First-principles data

At the DFT-PBE level, zinc-blende TiSb shows a calculated bandgap of 0.00 eV.

In the lab, Ta2O5 (Pmmm) shows a volume of 12.73 Å³/atom (diffraction). At the MACE-MPA-0 (machine-learned potential) level, monoclinic Ta₂O₅ (Cm) shows a mean atomic volume of 13.2 A^3/atom.

According to DFT (LDA), SnCdS2 (P4mm) has a mean atomic volume of 22.6 A^3/atom.

According to DFT-PBE, hexagonal BaNi₉Sb₅ (P6₃/mmc) has a length of lattice vector a of 7.117 angstrom and a unit cell dimension c of 11.99 angstrom.

As measured, unstrained InN (P63mc) has a volume of 15.39 Å³/atom (diffraction). According to DFT-PBE, InN (F-43m) (+1% uniaxial strain along [111]) has a mean atomic volume of 16.1 A^3/atom.

At the DFT-PBE level, RhCo2Pt3 (P4/mmm) shows a mean atomic volume of 14.0 A^3/atom.

According to DFT-PBE, trigonal In₂GaAlN₄ (P3m1) (+1.5% isotropic strain within the (112̄0) plane) has a calculated smallest valence-to-conduction band gap at the same k-point of 0.341 eV.

At the DFT-PBE level, Sr2ZrTiO6 (P4mm) shows a calculated bandgap of 1.91 eV.

At the PET-OMat-S (machine-learned potential) level, monoclinic Mn₂PBr (Cm) (under uniaxial strain of +2% in the [100] direction) (remark: doubtful: it relaxed to a cell whose proportions differ from the given one's by over 8%) shows an E(ε) − E(0) of 0.908 meV/atom and a σ_uniaxial (tensile > 0) of 0.672 GPa.

According to DFT-PBEsol, a 2D slab of ordered W₀.₅Mo₀.₅Se₂ (-0.5% equibiaxial in-plane strain) has an average nearest-neighbor distance of 2.514 angstrom, a vertical height h between the lowest and highest atoms of 3.350 angstrom, a shortest center-to-vertex distance in the W coordination polyhedron of 2.515 angstrom and a longest W bond length in the first coordination shell of 2.519 angstrom.

According to DFT-PBEsol, monoclinic Au₃Ag₄In₅ (Cm) (-0.75% isotropic strain within the (010) plane) (remark: doubtful) has an E(ε) − E(0) of 0.670 meV/atom.

According to GFN1-xTB (tight binding), Si5C4Ge (R3m) (at 7.5 GPa) has a mean atomic volume of 12.8 A^3/atom.